First-principles data

ordered In₀.₅Ga₀.₂₅Al₀.₂₅Sb (Fmm2, no. 42) by PBE+D3 (remark: doubtful: it includes the strain energy of another functional's geometry) → relative energy E_rel (reference: Pm ordering) -0.736 meV per atom
ordered W₀.₇₅Mo₀.₂₅S₂ (Pmm2, no. 25), under biaxial strain of -1.5% in the (010) plane, other dimensions fixed by HSE06@PBE → calculated energy band gap 1.32 eV; vs expt.: W0.75Mo0.25S2 (alloy, P63/mmc): band gap 2.27 eV (1 layer, 300 K, scanning tunnelling spectroscopy)
TiTaCoAl₅ (P4/mmm, no. 123) by LDA → near-Fermi-level density of states (DOS, window half-width ≈ 0.2 eV) 0.585 states/eV per atom
Cs₂SnI₆ (Fm3̄m, no. 225), ε_biax = +1% in the (110) plane by PBE+D3 → frequency of the lowest Γ-point optical mode (negative values denote imaginary frequencies) 14.95 cm-1
HfWMo₂N₄ (C2/m, no. 12) by PBE → calculated energy band gap 0.00 eV
ordered SnS₀.₅Se₀.₅ (P4/mmm, no. 123) by PBEsol → atomic volume 25.1 A^3/atom
TaO₂F (P4/mmm, no. 123), under uniaxial strain of +0.75% in the [110] direction by PBEsol → energy relative to the unstrained structure 0.510 meV per atom, σ (uniaxial, tension positive) 1.571 GPa
Ag₂CuSn (P3m1, no. 156), under 5 GPa by PBE → atomic volume 17.7 A^3/atom
anatase TiO₂, under 2 GPa by PET-OMAD-S (machine-learned potential) → atomic volume 11.2 A^3/atom; vs expt.: TiO2 (I41/amd) at ambient pressure: volume 11.36 Å³/atom (diffraction)
Pt₃PdSi₄ (Pm, no. 6) by PBEsol → minimum first-shell coordination distance d_min of Pd 2.426 angstrom, longest center-to-vertex distance in the Pd coordination polyhedron 2.886 angstrom
ordered In₀.₅Ga₀.₅AlO₃ (Cm, no. 8) by MACE-MPA-0 (machine-learned potential) → G_VRH 44.73 GPa, polycrystalline Young's modulus (Hill) 118.0 GPa, Poisson's ratio (Hill) 0.320, speed of sound (longitudinal, polycrystalline) 5.923 km s⁻¹, transverse elastic wave velocity in the polycrystal 3.051 km s⁻¹, Debye temperature derived from elastic moduli 449.8 K
SrGeMoO₆ (P312, no. 149) by HSE06@PBE → calculated energy band gap 3.67 eV
Y2TaNbO8 (C2), +2% biaxial strain in the (001) plane by PBEsol → longest center-to-vertex distance in the Y coordination polyhedron 2.462 angstrom, strain perpendicular to the (001) plane -1.710 %
GaB₃N₃P (P3m1, no. 156) by PBE+D3(BJ) → atomic volume 10.8 A^3/atom
ordered W₀.₄Mo₀.₆N (P6̄m2, no. 187) by PBEsol → unit-cell edge length a 2.845 angstrom, c 14.26 angstrom, mass density 12.05 g/cm3, average distance from each atom to its closest neighbor 2.161 angstrom, minimum first-shell coordination distance d_min of N 2.147 angstrom, longest center-to-vertex distance in the N coordination polyhedron 2.211 angstrom
Hf₃V₂N₅ (Immm, no. 71) by PET-OMat-S (machine-learned potential) → E_form -1.47 eV per atom
Mo₂CSi (R3̄m, no. 166) by PET-MAD-S 1.6 (machine-learned potential) → frequency of the lowest Γ-point optical mode (negative values denote imaginary frequencies) 147.7 cm-1
MgZnAsBr (R3m, no. 160) by PBEsol → atomic volume 27.1 A^3/atom
ordered GaAs₀.₂Sb₀.₈ (I4̄m2, no. 119), ε_biax = +2% in the (110) plane by PBE → calculated energy band gap 0.00 eV; vs expt.: unstrained GaAs0.2Sb0.8 (alloy, F-43m): band gap 0.68 eV (polycrystal, 300 K, optical)
Sn2S3Se (Ima2), -0.5% biaxial strain in the (001) plane by PET-OMat-S (machine-learned potential) → energy relative to the unstrained structure 0.335 meV per atom, mean in-plane stress σ_∥ (positive = tensile) -0.421 GPa
B2 KCl by PET-MAD-S 1.6 (machine-learned potential) → atomic volume 26.8 A^3/atom; vs expt.: KCl (Fm-3m): volume 30.94 Å³/atom (diffraction)
Al₂Se₂Te (R3m, no. 160) by optB88-vdW → atomic volume 24.3 A^3/atom
HfZr₂MoO₈ (P4̄m2, no. 115) by SevenNet-0 (machine-learned potential) → atomic volume 11.2 A^3/atom
Ba2Sn2O5S (Pmmm) by PBE → E_form -1.82 eV per atom
cubic perovskite BaTiO₃, under 4 GPa by LDA (remark: without LO-TO splitting) → maximum zone-center phonon frequency (no LO-TO splitting) 492 cm-1; vs expt.: BaTiO3 (P4mm) at ambient pressure: highest zone-centre phonon 515 cm⁻¹ (single crystal, Raman)
TaGe (P6₃/mmc, no. 194), pressure 4 GPa, wurtzite (B4) input structure by PBEsol → calculated energy band gap 0.00 eV
AlSbO₄ (P3₁21, no. 152), under 6 GPa by PBE → effective mass of electrons 0.41 m₀
cubic Rb₂MnF₆ by HSE06 → calculated energy band gap 5.59 eV
alpha-Ga4GeO8 (C2/m), +1% biaxial strain in the (010) plane by PBEsol → atomic volume 11.1 A^3/atom; vs expt.: unstrained Ga4GeO8 (C2/m): volume 10.84 Å³/atom (diffraction)
BNO₄ (P2₁, no. 4), under 15 GPa by PET-OMAD-S (machine-learned potential) → atomic volume 7.5 A^3/atom
Pt₂Zn₃ (P6₃/mmc, no. 194), fixed Pt₂Sn₃ cell by PBEsol → average distance from each atom to its closest neighbor 2.737 angstrom, average distance from the Zn site to its first coordination shell 3.000 angstrom
PbSi₂N₄ (Cc, no. 9), fixed GeSi₂N₄ cell by HSE06 → calculated energy band gap 3.07 eV